Calculated properties

Q: What does HSE06 give for YAg5S4 (space group Immm)?
A: The computed band-gap energy is 1.1 eV.

Task: estimate the HSE06 result for hexagonal RhCuO2 (space group P6_3/mmc, no. 194).
Answer: computed band-gap energy 2.2 eV
In experiments on RhCuO2 (R-3m), the optical gap is 1.9 eV (roughly, at an unstated temperature, by diffuse reflectance, on a powder).

Task: estimate the HSE06 result for monoclinic BiYCl6 (space group C2, no. 5).
Answer: computed band-gap energy 5.1 eV

Q: What does r²SCAN give for tetragonal Al2AgV (space group P4/mmm, no. 123)?
A: The computed band-gap energy is 0.0 eV.

Q: What does HSE06 give for C14H16S4 (space group P-1)?
A: The computed band-gap energy is 3.1 eV.

Q: What does HSE06 give for trigonal PdAg2Rb3Cl9 (space group P-3m1, no. 164)?
A: The computed band-gap energy is 0.0 eV.

Task: estimate the HSE06 result for tetragonal ReRb2OCl5 (space group I4mm, no. 107).
Answer: computed band-gap energy 2.1 eV

Q: What does r²SCAN give for tetragonal Co6VSi (space group P4/mmm, no. 123)?
A: The computed band-gap energy is 0.0 eV.

Task: estimate the HSE06 result for β-molybdenum disilicide.
Answer: computed band-gap energy 0.5 eV

Task: estimate the HSE06 result for tetragonal BaH2O (space group P4/nmm, no. 129).
Answer: computed band-gap energy 3.9 eV

Q: What does HSE06 give for tetragonal In2PdSrSi (space group I4mm, no. 107)?
A: The computed band-gap energy is 0.0 eV.

Q: What does r²SCAN give for orthorhombic IrYbGe (space group Pnma, no. 62)?
A: The computed band-gap energy is 0.0 eV.